First-principles data

formula; space group; case; functional; remark; result; expt.
Ti2SnMoS8; C2/m; +3.6% shear strain between [010] and [100]; GFN1-xTB (tight binding); -; "average DOS within approximately ±0.4 eV of the Fermi level 0.608 states/eV per atom; E_strained − E_unstrained 2.104 meV atom⁻¹; shear stress 0.990 GPa"; -
wurtzite indium nitride; P63mc; +1.5% uniaxial strain along [1-100], other dimensions held; PET-OMat-S (machine-learned potential); -; "E_strained − E_unstrained 2.160 meV atom⁻¹; uniaxial stress (tension positive) 2.842 GPa"; -
CoPtNi2; R-3m; -; PBEsol; -; E_f 0.03 eV/atom; -
As2S3; C2/m; on the lattice of P2S3; PBE+D3(BJ); -; "mean nearest-neighbor separation 2.364 angstrom; average distance from the As site to its first coordination shell 2.464 angstrom"; -
ordered Ga0.5Al0.5P0.5Sb0.5; Pmm2; +2% biaxial strain in the (010) plane, other dimensions held; PET-OMat-S+D3(BJ) (machine-learned potential); -; "E_strained − E_unstrained 8.927 meV atom⁻¹; mean in-plane normal stress in the tension-positive convention 2.825 GPa"; -
ScSr2VO6; P4/mmm; -; PBEsol; -; average DOS within approximately ±0.2 eV of the Fermi level 0.113 states/eV per atom; -
LaGaBi2O6; R3; -; AM05; -; theoretical direct gap E_g,dir 2.526 eV; -
SiC; P3m1; +2% uniaxial strain along [0001]; PBEsol; -; mean ε_trans -0.171 %; -
HfTiZr2O8; I-42m; -1.5% biaxial strain in the (110) plane; PBE; -; "E_strained − E_unstrained 2.474 meV atom⁻¹; mean in-plane normal stress in the tension-positive convention -2.333 GPa"; -
CaCu5-type LaCo5; -; +1% biaxial strain in the (0001) plane; SevenNet-l3i5 (machine-learned potential); -; "E_strained − E_unstrained 1.424 meV atom⁻¹; mean in-plane normal stress in the tension-positive convention 1.548 GPa"; -
4H-tin disulfide; -; -0.8% biaxial strain in the (0001) plane; PBE+D3(BJ); -; "lowest q = 0 optical phonon frequency ν_opt (minus sign if imaginary) 28.58 cm^-1; one-third of the trace of the high-frequency dielectric tensor 7.867"; unstrained SnS2 (P-3m1): electronic permittivity 5.7 (along c)
Li4Tl2CS; R-3m; -; PBE; -; average DOS within approximately ±0.2 eV of the Fermi level 0.277 states/eV per atom; -
Ta2PSbS2; Cm; -; MS2; -; average DOS within approximately ±0.2 eV of the Fermi level 0.332 states/eV per atom; -
Cu3Zn2; R-3m; +1.5% biaxial strain in the (0001) plane; PET-OMAD-S (machine-learned potential); -; V/N 12.4 Å3/atom; -
In2Ga3P2As3; Imm2; -4.5% uniaxial strain along [001]; CHGNet 0.3.0 (machine-learned potential); -; V/N 24.4 Å3/atom; -
ordered BaZr0.5Ti0.5O3; P4mm; -3% biaxial strain in the (001) plane; rigid-ion Morse (force field); doubtful; "E_strained − E_unstrained 29.18 meV atom⁻¹; mean in-plane normal stress in the tension-positive convention -12.08 GPa"; -
Sr3P2As4Cl4; P3m1; -; optB88-vdW; -; V/N 26.2 Å3/atom; -
SrHfS6; -; atomically thin sheet; PBE; -; "mean nearest-neighbor separation 2.642 angstrom; thickness between the outermost atoms 8.489 angstrom; lattice parameter a 3.660 angstrom; average distance from the S site to its first coordination shell 2.840 angstrom"; -
Mn3Co4; R-3m; -; LDA; -; E_f 0.00 eV/atom; -
Ni9Al3C; P4/mmm; -1.2% biaxial strain in the (001) plane; PBE; doubtful: the average over energy may be far from the value at the Fermi level itself, and can even change the other way; average DOS within approximately ±0.4 eV of the Fermi level 0.644 states/eV per atom; -
scandium tantalate (ScTaO4); P-4m2; at 7.5 GPa; LAK; doubtful; electron band mass 0.71 mₑ; -
ordered Hf0.5Zr0.5GeO4; Pmm2; at 8 GPa; HSE06@PBE; -; theoretical electronic band gap 2.71 eV; -
HfZrSnO6; P3m1; at 5 GPa; PET-OMat-S (machine-learned potential); -; V/N 10.9 Å3/atom; -
lanthanum lutetium oxide (LaLuO3); Pnma; +3% uniaxial strain along [010]; PBE+D3; -; theoretical direct gap E_g,dir 4.499 eV; unstrained LaLuO3 (perovskite, Pnma): optical gap 5.6 eV